DFT results

Hf3ZrO8 (P-4m2) by WC => calculated lowest direct bandgap 4.254 eV
wurtzite BP by rev-vdW-DF2 => calculated lowest direct bandgap 2.824 eV; vs measured: BP (F-43m): smallest direct gap = 4.25 eV (film, photo- and electroreflectance)
tetragonal Y2VPO8 (I-4m2, No. 119), -3% biaxial strain in the (001) plane, other dimensions held by B3LYP => calculated lowest direct bandgap 4.955 eV
Mg5S4Se (R3m) by DFT-r2SCAN => calculated lowest direct bandgap 3.455 eV
monoclinic La2YLuO6 (Pm, No. 6), -3% uniaxial strain along [001], other dimensions held by PBE0@PBE => calculated lowest direct bandgap 6.910 eV
orthorhombic HfGeO4 (Cmmm, No. 65), -0.8% biaxial strain in the (010) plane by DFT-PBE => calculated lowest direct bandgap 1.823 eV
α-Si3N4, -1.5% biaxial strain in the (10-10) plane by DFT-r2SCAN => calculated lowest direct bandgap 5.193 eV; vs measured: unstrained Si3N4 (P31c): optical gap = 5.6 eV (powder, diffuse reflectance edge)
monoclinic Ba2CaB2O6 (C2/m, No. 12), -3% biaxial strain in the (001) plane by DFT-r2SCAN => calculated lowest direct bandgap 4.784 eV
hexagonal BAs (P63mc, No. 186), on the lattice of BP by DFT-PBEsol => calculated lowest direct bandgap 2.740 eV; vs measured: unstrained BAs (F-43m): smallest direct gap = 4.12 eV (298 K, ellipsometry)
Be2HgZn3S6 (P3m1) by HSE06@PBE => calculated lowest direct bandgap 1.925 eV
HfSSe (P3m1) by DFT-HSE06 => calculated lowest direct bandgap 2.382 eV
trigonal SnMoS3Se (P3m1, No. 156), at 6 GPa by PBE+D3(BJ) (remark: doubtful: the gap is so narrow that the bands may be crossed or inverted) => calculated lowest direct bandgap 1.285 eV
zinc-blende GaAs (F-43m, No. 216), -2% biaxial strain in the (001) plane by DFT (LDA) => calculated lowest direct bandgap 0.593 eV; vs measured: unstrained GaAs (F-43m): band gap = 1.5 eV (0 K)
Ga2InN3 (P-3m1) by GW (G0W0 from PBEsol) => calculated lowest direct bandgap 2.082 eV
1T-SnSe2 (P-3m1, No. 164) by PBE0 => calculated lowest direct bandgap 2.111 eV; vs measured: smallest direct gap = 1.97 eV (CdI2 type, single crystal, 77 K, allowed direct transitions, optical absorption edge)
KO4I (F-43m) by PBE0 => calculated lowest direct bandgap 4.515 eV
orthorhombic Pb3HfZr2O9 (Cmmm, No. 65) by HSE06@PBE => calculated lowest direct bandgap 3.523 eV
2H-SiC (P63mc, No. 186), +0.75% biaxial strain in the (0001) plane by DFT-r2SCAN => calculated lowest direct bandgap 4.383 eV; vs measured: unstrained SiC (3C, F-43m): smallest direct gap = 6.0 eV (298 K)
Al4PAs2Sb (P3m1) by DFT-HSE06 => calculated lowest direct bandgap 1.127 eV
trigonal MgSiN2 (P3m1, No. 156) by GW (G0W0 from PBE) => calculated lowest direct bandgap 2.982 eV; vs measured: MgSiN2 (Pna21): smallest direct gap = 6.35 eV (film, optical transmittance)
MgCdSSe (R3m), -1.2% uniaxial strain along [0001] by HSE06@PBE => calculated lowest direct bandgap 2.593 eV
Li2TaNbO6 (R-3), +2.4% uniaxial strain along [0001] by HSE06@PBE => calculated lowest direct bandgap 5.016 eV
monoclinic InScN2 (Cm, No. 8) by DFT-PBEsol => calculated lowest direct bandgap 1.501 eV
Sb2Se2Te, 2D form, +0.75% uniaxial strain in its plane, at right angles to a shortest lattice vector by HSE06@PBE => calculated lowest direct bandgap 1.504 eV